{"compound": "V2O3", "space_group": "Ibca", "method": "r²SCAN+U", "formation energy [eV per atom]": -2.52, "measured": "V2O3 (hexagonal, R-3c): formation enthalpy = -1218.8 kJ/mol (298 K)"}
{"compound": "GeS₂", "space_group": "Ibam", "method": "r²SCAN+rVV10", "formation energy [eV per atom]": -0.36, "measured": "GeS2 (phase not stated): formation enthalpy = -125.4 kJ/mol (298 K)"}
{"compound": "Tl2Se", "space_group": "P-3m1", "method": "HSEsol", "formation energy [eV per atom]": -0.36, "measured": "Tl2Se (phase not stated): formation enthalpy = -22.12 kcal/mol (298 K)"}
{"compound": "ramsdellite TiO2", "space_group": "Pnma", "method": "r²SCAN+rVV10", "formation energy [eV per atom]": -3.32, "measured": "TiO2 (P42/mnm): formation enthalpy = -943.9 kJ/mol (298 K, CODATA review of thermochemical data)"}
{"compound": "Zr4Pd2O", "space_group": "Fd-3m", "method": "DFT (r2SCAN)", "formation energy [eV per atom]": -1.25}
{"compound": "Ru₂Y₂O₇", "space_group": "Fd3̄m", "method": "DFT (r2SCAN)", "formation energy [eV per atom]": -2.47}
{"compound": "beta-GeSe₂", "method": "r²SCAN+D4", "formation energy [eV per atom]": -0.30, "measured": "formation enthalpy = -102 kJ/mol (by combustion calorimetry in fluorine)"}
{"compound": "GaEr₄S₂", "space_group": "Cmcm", "method": "DFT (r2SCAN)", "formation energy [eV per atom]": -1.53}
{"compound": "LaPd2", "space_group": "Cmcm", "method": "DFT (r2SCAN)", "formation energy [eV per atom]": -0.84}
{"compound": "Zn₃TeS₂", "space_group": "Fdd2", "method": "r²SCAN+rVV10", "formation energy [eV per atom]": -0.79}
{"compound": "Pt₄Ho", "space_group": "Imma", "method": "DFT (r2SCAN)", "formation energy [eV per atom]": -0.87}
{"compound": "TaMgLaCaO₆", "space_group": "Pc", "method": "DFT (r2SCAN)", "formation energy [eV per atom]": -3.40}
{"compound": "Mg₂Si₂As₃P", "space_group": "C2", "method": "DFT (r2SCAN)", "formation energy [eV per atom]": -0.45}
{"compound": "NbFe4Al8", "space_group": "I4/mmm", "method": "DFT (r2SCAN)", "formation energy [eV per atom]": -0.30}
{"compound": "Zn₂CdMgTe₄", "space_group": "I4̄", "method": "DFT (r2SCAN)", "formation energy [eV per atom]": -0.68}
{"compound": "Mg₂BiNa₃O₆", "space_group": "C2/m", "method": "r²SCAN+rVV10", "formation energy [eV per atom]": -2.07}
{"compound": "Ca3SnTe4", "space_group": "R-3m", "method": "DFT (r2SCAN)", "formation energy [eV per atom]": -1.49}
{"compound": "TlSb", "space_group": "C2/m", "method": "DFT (r2SCAN)", "formation energy [eV per atom]": -0.01}
{"compound": "Pd₃Ca₄", "space_group": "C2/c", "system": "NSP calculation", "method": "DFT (r2SCAN)", "formation energy [eV per atom]": -0.63}
{"compound": "Ag₃O", "space_group": "P3̄1m", "method": "DFT (PBEsol)", "formation energy [eV per atom]": -0.06}
{"compound": "Hf₃LiSe₆", "space_group": "P3̄m1", "method": "r²SCAN+rVV10", "formation energy [eV per atom]": -1.52}
{"compound": "Pr₂SbO₂", "space_group": "I4/mmm", "method": "DFT (PBEsol)", "formation energy [eV per atom]": -2.58}
{"compound": "TiAlLiO₄", "space_group": "P4₃22", "method": "r²SCAN+U+rVV10", "formation energy [eV per atom]": -3.13}
{"compound": "Zn₃Ag₄", "space_group": "I4/mmm", "method": "DFT (r2SCAN)", "formation energy [eV per atom]": -0.03}
{"compound": "La₂SbI₂", "space_group": "P3̄m1", "method": "rev-vdW-DF2", "formation energy [eV per atom]": -1.43}
{"compound": "Cr2SiO4", "space_group": "Fddd", "method": "hybrid DFT (HSE06)", "formation energy [eV per atom]": -2.35}
{"compound": "KAlTiO4", "space_group": "P31c", "method": "DFT (r2SCAN)", "formation energy [eV per atom]": -3.05}
{"compound": "Na2InBi5", "space_group": "I4/mmm", "method": "r²SCAN+rVV10", "formation energy [eV per atom]": -0.14}
{"compound": "ZnBaPF", "space_group": "P4/nmm", "method": "r²SCAN+rVV10", "formation energy [eV per atom]": -2.13}
{"compound": "ordered ZnTe₀.₇₅Se₀.₂₅", "space_group": "R3m", "method": "DFT (r2SCAN)", "formation energy [eV per atom]": -0.62}
{"compound": "spinel ZnFe2O4", "space_group": "Fd-3m", "method": "DFT (r2SCAN)", "formation energy [eV per atom]": -1.64, "measured": "formation enthalpy = -1169.4 kJ/mol, or -1.7314 eV/atom"}
{"compound": "cubic V₂ZrO₇", "space_group": "Pa3̄", "method": "hybrid DFT (HSE06)", "formation energy [eV per atom]": -2.80}